| Formula | Symmetry | Case | Method | Remark | Result | measured |
|---|---|---|---|---|---|---|
| tetragonal ordered Sn0.25Si0.75 | P-4m2 | - | DFT (LDA) | - | calculated HOMO-LUMO energy gap ΔEHL 0.110 eV | - |
| rhombohedral Lu3ScGa2Al2O12 | R3 | - | DFT-r2SCAN | - | hole effective mass (harmonic mean over directions) 2.679 m_0 | - |
| rhombohedral ordered In0.75Ga0.25N | R3m | Vac_N^0 defect (site 1 of 4), 32 atoms per supercell | PBEsol+D3 | - | calculated max. energy gap near EF 0.717 eV; calculated HOMO-LUMO energy gap ΔEHL 0.000 eV | - |
| Ge3Si5 | Cm | neutral Si vacancy (site 2 of 5), 32-atom cell, Ge-rich | DFT (LDA) | doubtful: it includes the strain energy of another functional's geometry | formation enthalpy 3.55 eV | - |
| rhombohedral NiClI | R3m | - | DFT (LDA) | - | polycrystalline shear modulus in the Voigt-Reuss-Hill approximation 16.20 GPa; Young's modulus (Voigt–Reuss–Hill average) 41.34 GPa; second-order elastic constant C11 86.07 GPa; second-order elastic constant C12 24.44 GPa; second-order elastic constant C13 13.02 GPa; second-order elastic constant C33 34.60 GPa | - |
| ordered AlTa0.75Nb0.25Te4 | - | nanosheet | PET-MAD-S 1.6 (machine-learned potential) | - | formation energy per atom -0.37 eV atom⁻¹ | - |
| orthorhombic CrFeRh2 | Pmmm | - | revPBE | doubtful | density of states N(E) averaged over approximately EF ± 0.2 eV 0.872 states/eV per atom; mean Fermi speed 3.527 10⁵ m/s; spin polarization near the Fermi level -7.45 %; largest local magnetic moment (spin contribution) 2.647 μB | - |
| hexagonal AuZn | P6_3/mmc | (10-10) slab, 10.5 Å thick film | SevenNet-l3i5 (machine-learned potential) | - | surface energy γ 0.50 J/m2 | - |
| WMoSi4 | P21/m | (010) surface, 9.0 Å film | rSCAN | - | WF 4.34 eV | - |
| orthorhombic ordered PdSi0.5Ge0.5 | Pmc2_1 | Ga_Si defect, site fraction 1/8 | DFT-PBEsol | - | substitution energy -0.32 eV | - |
| tetragonal ordered Hf0.5Zr0.5Al3 | I4mm | (100) slab, 6.0 Å thick film | DFT-PBEsol | - | surface energy γ 1.89 J/m2 | - |
| MgGeP2 | I-42d | - | DFT-PBE | - | calculated max. energy gap near EF 1.484 eV; calculated HOMO-LUMO energy gap ΔEHL 1.484 eV | MgGeP2 (sphalerite, F-43m): band gap 2.0 eV |
| tetragonal CoNiCu | I4mm | (110) slab, 5.3 Å thick film | DFT-r2SCAN | - | WF 4.65 eV | - |
| trigonal ScInGa2O6 | P-3m1 | (10-10) slab, 5.7 Å thick film | DFT-PBE | - | electron affinity (EA) 4.62 eV | - |
| wurtzite HgS | - | (10-10) slab, 3.7 Å thick film | DFT-r2SCAN | - | calculated VBM–CBM gap 1.18 eV | bulk HgS (P3221): band gap 2.0 eV |
| hexagonal La5Sn3Cl | P6_3/mcm | - | MACE-MPA-0 (machine-learned potential) | - | formation energy per atom -1.08 eV atom⁻¹ | - |
| Pt2STe3 | P3m1 | - | PBE+D3(BJ) | - | ρ 10.14 g/cm^3; mean nearest-neighbour distance 2.625 angstrom; cell length a 3.950 angstrom; unit-cell edge length c 9.754 angstrom; average bond length from Te to its 3 closest atoms 2.666 angstrom | - |
| monoclinic ordered Ge0.5Si2.5N4 | Pm | Ge_Si^0 defect (site 2 of 5), 28 atoms per supercell, pure elements as reference | DFT (LDA) | doubtful: it includes the strain energy of another functional's geometry | formation enthalpy 2.80 eV | - |
| orthorhombic ZrTiNbN3 | Imm2 | - | DFT-PBEsol | - | density of states N(E) averaged over approximately EF ± 0.2 eV 0.401 states/eV per atom | - |
| hexagonal Na6SiTe | P-6m2 | (11-20) slab, 10.6 Å thick film | DFT-PBE | doubtful: the gap is so narrow that the bands may be crossed or inverted | calculated VBM–CBM gap 0.03 eV | - |
| tetragonal TiTaO4 | P4/mmm | - | DFT-PBEsol | - | cell volume per atom 9.7 Å³ per atom | - |
| tetragonal ordered Hf0.5Zr0.5GeO4 | I-4 | Al_Ge defect (site 2 of 2), site fraction 1/4 | DFT-PBE | - | M_tot per cell 1 μB; largest local magnetic moment (spin contribution) 0.106 μB | - |
| hexagonal PbVSe3 | P6_3/mmc | - | PW91 | doubtful: it includes the strain energy of another functional's geometry | formation energy per atom -0.43 eV atom⁻¹ | - |
| wurtzite CdSe | P63mc | (11-20) surface, 8.6 Å film | DFT-PBE | - | electron affinity (EA) 4.17 eV | CdSe (hexagonal, P63mc): electron affinity 4.95 eV |
| TaNbAsP | Pc | (010) surface, 9.6 Å film | DFT-r2SCAN | - | surface energy γ 2.03 J/m2 | - |
| TlAs | F-43m | (110) surface, 13.5 Å film | DFT-PBEsol | - | density of states N(E) averaged over approximately EF ± 0.2 eV 0.048 states/eV per atom | - |
| rhombohedral GaAl2B2N5 | R3m | - | DFT-PBE | - | calculated max. energy gap near EF 2.690 eV; calculated HOMO-LUMO energy gap ΔEHL 2.690 eV | - |
| Cd2MgS3 | P3m1 | - | DFT-HSE06 | - | calculated max. energy gap near EF 2.693 eV; calculated HOMO-LUMO energy gap ΔEHL 2.693 eV | - |
| rhombohedral ordered Cd0.5Zn0.5S | R3m | (11-20) slab, 5.9 Å thick film | PBE+D3(BJ) | doubtful: it includes the strain energy of another functional's geometry | surface energy γ 0.60 J/m2 | - |
| monoclinic AgIn | C2/m | (100) slab, 9.6 Å thick film | DFT-PBEsol | - | density of states N(E) averaged over approximately EF ± 0.2 eV 0.372 states/eV per atom | - |
| tetragonal Al16As4PN11 | I-42m | - | DFT-PBEsol | doubtful | largest local magnetic moment (spin contribution) 0.043 μB | - |
| ordered YCI0.5Br0.5 | - | nanosheet | rev-vdW-DF2 | - | density of states N(E) averaged over approximately EF ± 0.4 eV 0.255 states/eV per atom | - |